{"formula": "LaBiO4", "sg": "I41/a", "case": "fixed LaSbO4 cell", "xc": "r²SCAN", "remark": "without LO-TO splitting", "highest Γ-point phonon frequency [cm-1]": 652}
{"formula": "CsCuC2", "sg": "P4/mmm", "xc": "SG4", "remark": "without LO-TO splitting", "highest Γ-point phonon frequency [cm-1]": 1959, "experimental value": "CsCuC2 (P42/mmc): highest zone-centre phonon = 1945 cm⁻¹ (powder, Raman)"}
{"formula": "Mg3SnO", "sg": "Pm-3m", "case": "on the lattice of Mg3GeO", "xc": "MACE-MPA-0 (machine-learned potential)", "remark": "without LO-TO splitting", "highest Γ-point phonon frequency [cm-1]": 410}
{"formula": "TaNbWSi6", "sg": "Fmm2", "xc": "GGA-PBEsol", "remark": "without LO-TO splitting", "highest Γ-point phonon frequency [cm-1]": 385}
{"formula": "Tl3NbO4", "sg": "Imm2", "case": "pressure: 4 GPa", "xc": "r²SCAN", "remark": "without LO-TO splitting", "highest Γ-point phonon frequency [cm-1]": 847}
{"formula": "ScO2", "sg": "C2/m", "case": "+1.5% uniaxial strain along [100]", "xc": "r²SCAN", "remark": "without LO-TO splitting", "highest Γ-point phonon frequency [cm-1]": 956}
{"formula": "SrGe3Si", "sg": "I4mm", "xc": "HISS", "remark": "without LO-TO splitting", "highest Γ-point phonon frequency [cm-1]": 328}
{"formula": "CaZnSn", "sg": "P4/nmm", "xc": "PET-OMAD-S (machine-learned potential)", "remark": "without LO-TO splitting", "highest Γ-point phonon frequency [cm-1]": 193}
{"formula": "GeSi3C6", "sg": "Cm", "xc": "GFN1-xTB (tight binding)", "remark": "doubtful: it relaxed to a cell whose proportions differ from the given one's by over 8%; without LO-TO splitting", "highest Γ-point phonon frequency [cm-1]": 1110}
{"formula": "Ti2MoGa", "sg": "Fm-3m", "xc": "GGA-PBEsol", "remark": "without LO-TO splitting", "highest Γ-point phonon frequency [cm-1]": 259}
{"formula": "In4N2PAs", "sg": "I-42m", "xc": "HSE", "remark": "without LO-TO splitting", "highest Γ-point phonon frequency [cm-1]": 477}
{"formula": "HfZrTi2S8", "sg": "P3m1", "case": "[11-20] axis strained uniaxially by -2%", "xc": "MACE-MPA-0+D3(BJ) (machine-learned potential)", "remark": "without LO-TO splitting", "highest Γ-point phonon frequency [cm-1]": 354}
{"formula": "Zr2TiS6", "sg": "C2/m", "xc": "r2SCAN+rVV10", "remark": "without LO-TO splitting", "highest Γ-point phonon frequency [cm-1]": 352}
{"formula": "NbPd4", "sg": "I4/m", "case": "-1% equibiaxial strain in (001)", "xc": "PET-OMat-S (machine-learned potential)", "remark": "without LO-TO splitting", "highest Γ-point phonon frequency [cm-1]": 194}
{"formula": "TaW2CN2", "sg": "Amm2", "xc": "GGA-PBEsol", "remark": "without LO-TO splitting", "highest Γ-point phonon frequency [cm-1]": 668}
{"formula": "NiCuAs2", "sg": "P-3m1", "xc": "GAM", "remark": "without LO-TO splitting", "highest Γ-point phonon frequency [cm-1]": 240}
{"formula": "CaAgCu4", "sg": "F-43m", "xc": "PET-MAD-S 1.6 (machine-learned potential)", "remark": "without LO-TO splitting", "highest Γ-point phonon frequency [cm-1]": 254}
{"formula": "Y2TiNbSi2", "sg": "P-4m2", "xc": "PET-OMat-S (machine-learned potential)", "remark": "without LO-TO splitting", "highest Γ-point phonon frequency [cm-1]": 292}
{"formula": "CdZn3S2Te2", "sg": "Pm", "xc": "HSE", "remark": "without LO-TO splitting", "highest Γ-point phonon frequency [cm-1]": 292}
{"formula": "Hf3TeSe8", "sg": "R-3m", "xc": "rVV10", "remark": "without LO-TO splitting", "highest Γ-point phonon frequency [cm-1]": 212}
{"formula": "CdMgSe2", "sg": "P4/mmm", "xc": "SevenNet-l3i5 (machine-learned potential)", "remark": "without LO-TO splitting", "highest Γ-point phonon frequency [cm-1]": 164}
{"formula": "AuInTe2", "sg": "I-42d", "xc": "optB88-vdW", "remark": "without LO-TO splitting", "highest Γ-point phonon frequency [cm-1]": 156}
{"formula": "TiCr2", "sg": "Fd-3m", "case": "+3.38% shear strain between [001] and [110]", "xc": "HSE", "remark": "without LO-TO splitting", "highest Γ-point phonon frequency [cm-1]": 409}
{"formula": "full-Heusler HfPd2Sn", "case": "+0.8% equibiaxial strain in (001)", "xc": "HSE", "remark": "without LO-TO splitting", "highest Γ-point phonon frequency [cm-1]": 149}